Calculated properties

cubic Co1 Mn1 Pb1 Zr1 (No. 216) by DFT-PBEsol (remark: not the ground state; doubtful: the cells may be in different spin or electronic states, so their differences needn't come from the stated change) => enthalpy of formation 0.10 eV per atom
tetragonal Ca6 Ge1 O2 Si1 (No. 123), (2+2) SL by DFT-HSE06 => density 2.966 g/cm3, average distance from each atom to its closest neighbor 2.549 Å
cubic Fe3 Si1 (No. 223) by DFT-r2SCAN (remark: doubtful) => orbital magnetic moment of the most magnetic element 0.057 Bohr magnetons
Mn1 Se1 Te1, sheet by DFT-PBEsol => net magnetization 0.98 μB per atom
rutile-type ZrO2 by DFT-HSE06 => density 5.349 g/cm3, average distance from each atom to its closest neighbor 2.099 Å, lattice constant a 4.854 Å, c 3.246 Å, average bond length from Zr to its 6 closest atoms 2.100 Å; vs lab value: ZrO2 (monoclinic, P21/c): density = 5.73 g/cm³
monoclinic Cr1 Ir1 Ni1 (No. 11) by MACE-MPA-0 (machine-learned potential) => G_VRH 113.9 GPa, modulus of elasticity (Hill average) 295.2 GPa, ν_VRH 0.295, polycrystalline longitudinal elastic wave velocity v_l 5.365 km/s, transverse elastic wave velocity in the polycrystal 2.892 km/s, Debye temperature (elastic) 416.3 K
triclinic Ag1 H4 Li3 S2 Se2 (No. 1), (1+1) SL by PET-OMat-S (machine-learned potential) => enthalpy of formation -0.57 eV per atom
ZrVPt4Ga2 (P-6m2), 1 + 1 superlattice by HSE03 => computed band gap 0.00 eV
monoclinic Mg1 Pb2 S2 Se2 Sn1 (No. 8), (1+1) SL by MACE-MPA-0 (machine-learned potential) => Debye temperature (elastic) 208.1 K
monoclinic Co1 Ni1 Si2 (No. 11), (4+4) SL by DFT-HSE06 => DOS near E_F (about ±0.4 eV) 0.151 states/eV per atom, spin polarisation near the Fermi level -16.64 %, max. atomic spin moment m_s 0.812 Bohr magnetons
NiAs-type BaO (P63/mmc) by DFT-HSE06 => lattice constant a 3.782 Å, c 6.595 Å, density 6.234 g/cm3, average distance from each atom to its closest neighbor 2.736 Å, average bond length from Ba to its 6 closest atoms 2.736 Å; vs lab value: BaO (Fm-3m): density = 5.992 g/cm³
monoclinic Fe2 Ge1 Mn2 Sc4 Si3 (No. 6), (4+4) SL by DFT-r2SCAN => enthalpy of formation -0.63 eV per atom
orthorhombic Hf1 S4 W1 (No. 35) by r²SCAN+D3(BJ) => DOS near E_F (about ±0.4 eV) 0.482 states/eV per atom
tetragonal Al2 Cu1 Ru1 (No. 123), (1+1) SL by DFT-r2SCAN => mean atomic volume 13.1 Å3/atom
trigonal Hf2 O1 (No. 164) by BEEF-vdW => enthalpy of formation -1.72 eV per atom
hexagonal Ga2 S1 Se1 (No. 186) by rev-vdW-DF2 => hole effective mass (harmonic mean over directions) 0.309 m_0
orthorhombic PdSi by DFT-HSE06 => mean atomic volume 14.6 Å3/atom; vs lab value: volume = 14.51 Å³/atom (diffraction)
trigonal Al2 Ir1 Pt1 (No. 164), (3+3) SL by DFT-PBEsol => DOS near E_F (about ±0.4 eV) 0.321 states/eV per atom
tetragonal F4 Mn1 O2 Ta1 (No. 123), (2+2) SL by DFT-PBEsol (remark: not the ground state) => enthalpy of formation -2.46 eV per atom
A15 Ti3Pd by r²SCAN+rVV10 (remark: doubtful: it includes the strain energy of another functional's geometry) => enthalpy of formation -0.35 eV per atom
tetragonal AgInS2 by PET-MAD-S 1.6 (machine-learned potential) => enthalpy of formation -0.59 eV per atom
hexagonal Si2 Y1 (No. 191) by r²SCAN+D3(BJ)+SOC => DOS near E_F (about ±0.4 eV) 0.497 states/eV per atom
tetragonal Ga1 Ge1 Hf4 (No. 127), (2+2) SL by PET-MAD-S 1.6 (machine-learned potential) => K_0 111 GPa
tetragonal Co1 Nb1 Ta1 (No. 127), (1+1) SL by DFT-PBEsol => DOS near E_F (about ±0.4 eV) 0.951 states/eV per atom, G_VRH 76.48 GPa, modulus of elasticity (Hill average) 206.3 GPa, ν_VRH 0.349, polycrystalline longitudinal elastic wave velocity v_l 5.188 km/s, transverse elastic wave velocity in the polycrystal 2.501 km/s
Ni2Pd2Au (Pmmm), 1 + 1 superlattice by DFT-HSE06 (remark: doubtful: the run may have ended in a false, metastable or unconverged electronic or spin state) => net magnetization 0.51 μB per atom
ZnCN2 (R-3m) by DFT-PBEsol => ε(0) 16.3
monoclinic Hf2 Si2 Ta1 W1 (No. 11), (4+4) SL by DFT-r2SCAN => average bond length from W to its 6 closest atoms 2.643 Å, average bond length from Ta to its 6 closest atoms 2.658 Å
triclinic Bi1 Ge1 P1 Sn1 Zn1 (No. 1) by DFT-r2SCAN => density 6.603 g/cm3, average distance from each atom to its closest neighbor 2.512 Å, lattice constant a 4.202 Å, b lattice parameter 4.978 Å, c 6.430 Å, average bond length from Bi to its 4 closest atoms 2.865 Å
orthorhombic Cu5 Ni5 Ti2 (No. 47), (1+1) SL by DFT-PBEsol => Debye temperature (elastic) 449.6 K
orthorhombic Al1 Fe2 Ga1 Mn4 (No. 47), (1+1) SL by AM05 (remark: doubtful: it includes the strain energy of another functional's geometry) => enthalpy of formation -0.07 eV per atom
monoclinic Cd4 Mg2 S4 Se1 Te1 (No. 8) by MACE-MPA-0 (machine-learned potential) => mean atomic volume 27.6 Å3/atom
rhombohedral Al2 P1 Sb1 (No. 166) by DFT-HSE06 => DOS near E_F (about ±0.4 eV) 0.302 states/eV per atom